Calculated properties

compound & symmetry & case & observed & functional & result \\
\hline
Mo6Co7 & R-3m & - & volume = 12.90 Å³/atom (diffraction) & DFT (PBEsol) & volume 12.3 Å^3/atom \\
YNi2Ga & P63/mmc & - & - & PET-OMat-S (machine-learned potential) & incompressibility 97 GPa \\
ReCaSb2 & P4/nmm, No. 129 & - & - & r2SCAN meta-GGA & enthalpy of formation -0.24 eV atom⁻¹ \\
Sr3BaSeTe3 & Amm2, No. 38 & (010)-plane biaxial strain: -2% & - & PET-OMAD-S (machine-learned potential) & E(ε) − E(0) 9.105 meV per atom; average in-plane stress (tensile positive) -2.164 GPa \\